DFT results

Formula  Space group  System  Theory  Remark  Result  measured
Hf4CN3  R-3m  uniaxially strained by +1% along [0001]  GGA-PBE  -  electronic DOS in a window of about ±0.2 eV centered on the Fermi energy 0.270 states/eV per atom  -
LaPd2P2  I4/mmm  -  revPBE  -  electronic DOS in a window of about ±0.2 eV centered on the Fermi energy 0.312 states/eV per atom  -
Co4InGe3  R3  -  optB88-vdW  -  electronic DOS in a window of about ±0.2 eV centered on the Fermi energy 0.754 states/eV per atom; spin polarization ratio near the Fermi energy -50.51 %; maximum local spin moment 0.278 Bohr magnetons  -
LuPtSn2  P4/mmm  -  r²SCAN  -  electronic DOS in a window of about ±0.2 eV centered on the Fermi energy 0.429 states/eV per atom; mean Fermi velocity ⟨v_F⟩ 7.476 10⁵ m/s  -
CoPt3Ge2Si2  P4mm  -  GGA-PBE  -  electronic DOS in a window of about ±0.2 eV centered on the Fermi energy 0.219 states/eV per atom  -
KYCrO3  Imm2  -  GGA-PBEsol  not the ground state  electronic DOS in a window of about ±0.2 eV centered on the Fermi energy 0.424 states/eV per atom; spin polarization ratio near the Fermi energy 74.32 %; maximum local spin moment 2.224 Bohr magnetons  -
IrCo2Ni  P3m1  -  LDA  -  electronic DOS in a window of about ±0.2 eV centered on the Fermi energy 1.381 states/eV per atom; mean Fermi velocity ⟨v_F⟩ 2.448 10⁵ m/s; spin polarization ratio near the Fermi energy -16.47 %; maximum local spin moment 1.728 Bohr magnetons  -
PtPdSi2  Pmn21  -  GGA-PBE  -  electronic DOS in a window of about ±0.2 eV centered on the Fermi energy 0.239 states/eV per atom  -
Ba2TiVS6  P-3m1  -0.75% (11-20) biaxial strain  GGA-PBEsol  doubtful: the k-mesh, or the interpolation on it, may be too coarse  electronic DOS in a window of about ±0.2 eV centered on the Fermi energy 0.287 states/eV per atom  -
FeCuHgAl  P4mm  at 8 GPa  PW91  -  electronic DOS in a window of about ±0.2 eV centered on the Fermi energy 0.737 states/eV per atom; mean Fermi velocity ⟨v_F⟩ 2.784 10⁵ m/s; spin polarization ratio near the Fermi energy -57.62 %; maximum local spin moment 2.071 Bohr magnetons  -
B1 titanium carbide  -  -  GGA-PBEsol  -  electronic DOS in a window of about ±0.2 eV centered on the Fermi energy 0.150 states/eV per atom  -
Ca2Pb3Sn3  P-4m2  -1.5% (001) biaxial strain  r2SCAN+rVV10  doubtful  electronic DOS in a window of about ±0.2 eV centered on the Fermi energy 0.416 states/eV per atom  -
purple gold (AuAl2)  -  -  GGA-PBE  -  electronic DOS in a window of about ±0.2 eV centered on the Fermi energy 0.307 states/eV per atom; mean Fermi velocity ⟨v_F⟩ 10.93 10⁵ m/s  -
InAlSb2  Pmm2  -  RPBE  -  electronic DOS in a window of about ±0.2 eV centered on the Fermi energy 0.426 states/eV per atom; mean Fermi velocity ⟨v_F⟩ 9.525 10⁵ m/s  -
KLaNbTiO6  F-43m  -  LAK  -  electronic DOS in a window of about ±0.2 eV centered on the Fermi energy 0.232 states/eV per atom  -
gamma-Nb4N3  -  +1% (001) biaxial strain  GGA-PBEsol  -  electronic DOS in a window of about ±0.2 eV centered on the Fermi energy 0.412 states/eV per atom; energy difference ΔE with respect to the unstrained lattice 4.819 meV per atom; average in-plane normal stress (+ tensile, − compressive) 6.760 GPa  -
CuSnAl2S5  P3m1  pressurized to 2 GPa  LDA  -  electronic DOS in a window of about ±0.2 eV centered on the Fermi energy 0.321 states/eV per atom  -
Sn2NF4I  Pmmm  -  r²SCAN  -  electronic DOS in a window of about ±0.2 eV centered on the Fermi energy 0.616 states/eV per atom  -
Ta2NbWMo2  Cmm2  -1% (100) biaxial strain  r²SCAN  -  electronic DOS in a window of about ±0.2 eV centered on the Fermi energy 0.673 states/eV per atom; energy difference ΔE with respect to the unstrained lattice 4.257 meV per atom; average in-plane normal stress (+ tensile, − compressive) -4.000 GPa  -
calcium disilicide (CaSi2)  Fm-3m  -  r²SCAN  -  electronic DOS in a window of about ±0.2 eV centered on the Fermi energy 0.423 states/eV per atom; mean Fermi velocity ⟨v_F⟩ 6.032 10⁵ m/s; total energy with respect to the R-3m structure 978.7 meV per atom  -
LuYZrTa  Pmm2  -  PW91  -  electronic DOS in a window of about ±0.2 eV centered on the Fermi energy 1.067 states/eV per atom; mean Fermi velocity ⟨v_F⟩ 2.405 10⁵ m/s  -
WNb2C3  P-3m1  pressurized to 10 GPa  GGA-PBEsol  -  electronic DOS in a window of about ±0.2 eV centered on the Fermi energy 0.393 states/eV per atom  -
Mn2PtPd5  P4/mmm  -  LDA  -  electronic DOS in a window of about ±0.2 eV centered on the Fermi energy 1.034 states/eV per atom; spin polarization ratio near the Fermi energy -2.94 %; maximum local spin moment 3.801 Bohr magnetons  -
In2CO  P4/mmm  -2% (001) biaxial strain  PBE+D4  doubtful  electronic DOS in a window of about ±0.2 eV centered on the Fermi energy 0.158 states/eV per atom  -
Ca2Ag3Ga3  Pm  +3% (010) biaxial strain  LDA  -  electronic DOS in a window of about ±0.2 eV centered on the Fermi energy 0.503 states/eV per atom  -
MAX-phase Mo2GaC  -  ε_biax = +1.5% in the (0001) plane, all other strains zero  GGA-PBEsol  -  electronic DOS in a window of about ±0.2 eV centered on the Fermi energy 0.582 states/eV per atom; energy difference ΔE with respect to the unstrained lattice 6.895 meV per atom; average in-plane normal stress (+ tensile, − compressive) 5.794 GPa  -
Pd3In5Al  P3m1  -  GGA-PBEsol  -  electronic DOS in a window of about ±0.2 eV centered on the Fermi energy 0.362 states/eV per atom  -
MnFePdNi5  Pmm2  -  GGA-PBE  -  electronic DOS in a window of about ±0.2 eV centered on the Fermi energy 0.715 states/eV per atom; spin polarization ratio near the Fermi energy -35.83 %; maximum local spin moment 3.320 Bohr magnetons  -
MgGaTe2I  P2/m  -  GGA-PBEsol  doubtful  electronic DOS in a window of about ±0.2 eV centered on the Fermi energy 0.157 states/eV per atom  -
low-temperature phase MnBi  P63/mmc  -  r²SCAN  -  electronic DOS in a window of about ±0.2 eV centered on the Fermi energy 0.352 states/eV per atom; mean Fermi velocity ⟨v_F⟩ 6.987 10⁵ m/s; spin polarization ratio near the Fermi energy 21.46 %; maximum local spin moment 4.067 Bohr magnetons  ordered moment 3.5 μB (single crystal, for Mn, 300 K, single-crystal neutron diffraction)
GaBNAs  P3m1  -  r²SCAN  -  electronic DOS in a window of about ±0.2 eV centered on the Fermi energy 0.188 states/eV per atom  -
ZnCdO2  P4/mmm  +3.6% biaxial strain in the (100) plane, other dimensions held  GGA-PBEsol  -  electronic DOS in a window of about ±0.2 eV centered on the Fermi energy 0.128 states/eV per atom; energy difference ΔE with respect to the unstrained lattice 30.23 meV per atom; average in-plane normal stress (+ tensile, − compressive) 10.79 GPa  -